{"formula": "CoCu", "sg": "Pmm2, No. 25", "case": "-0.75% biaxial strain in the (001) plane", "xc": "GGA-PBE", "magnetic moment [μB per atom]": 0.77}
{"formula": "ordered SrHf0.5Ti0.5O3", "sg": "Amm2, No. 38", "case": "-2.4% biaxial strain in the (010) plane", "xc": "r²SCAN", "hole mass (harmonic mean over directions) [m_e]": 1.232}
{"formula": "L12 Pd3Fe", "expt.": "a = 3.854 Å (ordered AuCu3 type, 296 K, X-ray powder diffraction)", "xc": "GGA-PBE", "lattice constant a [Å]": 3.888, "density [g/cm³]": 10.60, "mean distance to the nearest neighbour [Å]": 2.749, "shortest distance from Fe to its first shell of neighbours [Å]": 2.749, "longest distance from Fe to its first shell of neighbours [Å]": 2.749}
{"formula": "ordered Sc0.25Al0.75N", "sg": "P3m1, No. 156", "case": "at 4 GPa", "xc": "GGA-PBEsol", "hole mass (harmonic mean over directions) [m_e]": 1.296}
{"formula": "rock-salt lanthanum monoarsenide", "xc": "PBE+D4", "remark": "doubtful", "density of states within about 0.2 eV of the Fermi level [states/eV per atom]": 0.115}
{"formula": "2H-molybdenum(IV) telluride", "xc": "GGA-PBEsol", "hole mass (harmonic mean over directions) [m_e]": 1.502}
{"formula": "WS3", "sg": "Imma", "xc": "GGA-PBE", "remark": "doubtful: it includes the strain energy of another functional's geometry", "formation energy [eV per atom]": -0.22}
{"formula": "NiS (nickel sulphide)", "sg": "Fm-3m, No. 225", "case": "+4.5% uniaxial strain along [111]", "expt.": "unstrained NiS (R3m): volume = 13.96 Å³/atom (diffraction)", "xc": "PET-OMat-S (machine-learned potential)", "volume [Å³ per atom]": 13.3}
{"formula": "auricupride (AuCu3)", "xc": "GGA-PBE", "density of states within about 0.2 eV of the Fermi level [states/eV per atom]": 0.286, "mean Fermi velocity [10⁵ m/s]": 8.292}
{"formula": "ordered TiW0.5Mo0.5C2", "sg": "C2/m, No. 12", "case": "+2% biaxial strain in the (001) plane", "xc": "PET-MAD-S 1.6 (machine-learned potential)", "energy relative to the unstrained cell [meV/atom]": 12.78, "mean in-plane stress, positive in tension [GPa]": 9.828}
{"formula": "defect chalcopyrite HgAl2Te4", "case": "at 4 GPa", "xc": "HSE", "calculated band gap [eV]": 1.57}
{"formula": "Cd2ZnTe3", "sg": "P3m1", "case": "-3.6% biaxial strain in the (0001) plane", "xc": "bond-order (force field)", "energy relative to the unstrained cell [meV/atom]": 18.66, "mean in-plane stress, positive in tension [GPa]": -2.628}
{"formula": "Hf2ZrS6", "sg": "R-3, No. 148", "case": "+2% biaxial strain in the (0001) plane, other dimensions held", "xc": "PBE+D3(BJ)", "remark": "without LO-TO splitting", "highest zone-center phonon [cm⁻¹]": 318}
{"formula": "SbNbSe4", "sg": "Cmmm", "xc": "RPBE", "remark": "doubtful: it includes the strain energy of another functional's geometry", "formation energy [eV per atom]": -0.25}
{"formula": "CoAu2Cu", "sg": "C2/m, No. 12", "case": "+2% biaxial strain in the (100) plane", "xc": "RPBE", "magnetic moment [μB per atom]": 0.46}
{"formula": "ordered AlP0.5Sb0.5", "sg": "P3m1, No. 156", "xc": "PET-OMAD-S+D3(BJ) (machine-learned potential)", "volume [Å³ per atom]": 23.7}